{"compound": "Cu3S4Sr", "space_group": "Cmmm", "method": "MACE-MPA-0 (machine-learned potential)", "formation energy from the elements [eV per atom]": -0.6}
{"compound": "OF2", "space_group": "I41/amd", "system": "at 1 GPa", "method": "HSE06+D3", "calculated bandgap [eV]": 6.0}
{"compound": "GeZr", "space_group": "Fm-3m", "method": "PET-OMAD-S (machine-learned potential)", "polycrystalline longitudinal sound velocity [km/s]": 5.085, "polycrystalline transverse sound velocity [km/s]": 2.629, "Debye temperature derived from elastic moduli [K]": 324.1}
{"compound": "HfN4Ru3", "space_group": "Pm-3m", "method": "hybrid DFT (HSE06)", "mean density of states in a window of roughly ±0.2 eV centred on EF [states/eV per atom]": 0.319, "spin polarization near the Fermi level [%]": -63.78, "maximum spin magnetic moment on a single atom [μ_B]": 0.728}
{"compound": "Ba2SrNb2O8", "space_group": "R-3m", "system": "on the lattice of Ba2SrV2O8", "method": "r²SCAN+D3(BJ)", "calculated direct band gap [eV]": 5.448}
{"compound": "HgNbRh2", "space_group": "I4/mmm", "system": "under biaxial strain of +2% in the (001) plane", "method": "DFT (r2SCAN)", "remark": "without LO-TO splitting", "ω_max(Γ) [cm-1]": 175}
{"compound": "Pd7V", "space_group": "Fm-3m", "method": "hybrid DFT (HSE06)", "remark": "without LO-TO splitting", "ω_max(Γ) [cm-1]": 226}
{"compound": "BeCdS4Zn2", "space_group": "Amm2", "method": "DFT (PBEsol)", "B0 [GPa]": 74}
{"compound": "1T-Se2Ta", "measured": "Se2Ta (P63/mmc): volume = 21.75 Å³/atom (diffraction)", "method": "r²SCAN+D3(BJ)", "mean atomic volume [A^3/atom]": 22}
{"compound": "BaO2Zn", "space_group": "P3_121", "system": "-3.6% uniaxial deformation along [0001]", "method": "DD-r²SCANH", "calculated bandgap [eV]": 5.2}
{"compound": "BaPRu", "space_group": "P4/nmm", "method": "DFT (r2SCAN)", "intrinsic resistivity at 300 K [μΩ cm]": 47}
{"compound": "CdO", "space_group": "R3m", "system": "-2% uniaxial strain along [0001]", "method": "DFT (PBEsol)", "ΔE vs. the undeformed cell [meV atom⁻¹]": 1.002, "uniaxial stress (tension positive) [GPa]": -1.024}